[HSE06] VRu2Zn (P4/mmm), at 4 GPa: lowest ω_opt(Γ) (< 0 if imaginary) = 107.5 cm⁻¹
[OFR2] As1 Br1 O1 (P4/nmm): hole effective mass (harmonic mean over directions) = 0.692 m_e
[HSE06+D3(BJ)] S1 Sb1 (P-3m1) (remark: without LO-TO splitting): ω_max(Γ) = 290 cm⁻¹
[r²SCAN] Al4C2SSe (I-4), +5.4% shear strain between [100] and [001]: energy relative to the unstrained structure = 14.41 meV atom⁻¹, shearing stress (τ) = 5.406 GPa
[PBEsol] B1 Mg1 N3 Sr2 (P4/mmm): ΔEf = -0.86 eV per atom
[HSE06+D3(BJ)] iridium tin selenide IrSnSe4 (C2/m) (remark: without LO-TO splitting): ω_max(Γ) = 231 cm⁻¹
[r²SCAN] Ca1 H1 Mg1 P1 (P4/nmm): lowest ω_opt(Γ) (< 0 if imaginary) = 84.15 cm⁻¹
[HSE06] O5 Se1 W2 (I4/mmm): compression modulus = 214 GPa
[PBEsol] calcium gallium aluminum telluride CaGaAlTe4 (P4/nbm): theoretical smallest valence-to-conduction band gap at the same k-point = 0.615 eV
[r²SCAN] niobium gallium fluoride NbGaF6 (R-3): static dielectric constant ε0 = 14.1
[HSE06] intermetallic CuMo5 (Cmmm): theoretical bandgap energy = 0.00 eV
[r²SCAN+SOC] intermetallic Pt3Cd2Cu (P-3m1): volume per atom = 15.9 Å³ per atom
[PBEsol] intermetallic Au3Zn (I4/mmm): volume per atom = 16.3 Å³ per atom; vs experiment: Au3Zn (Cmce): volume = 16.26 Å³/atom (diffraction)
[PBEsol+DMFT] intermetallic Fe3PtMn2 (Cmmm): theoretical bandgap energy = 0.00 eV
[WC] intermetallic SrMg4Sc (F-43m), uniaxial strain ∥ [110]: +2.4%: volume per atom = 26.6 Å³ per atom
[PBEsol+SOC] BaRh3B2 (P6/mmm), +2% biaxial strain in the (0001) plane, other dimensions held: DOS near EF (about ±0.2 eV) = 0.299 states/eV per atom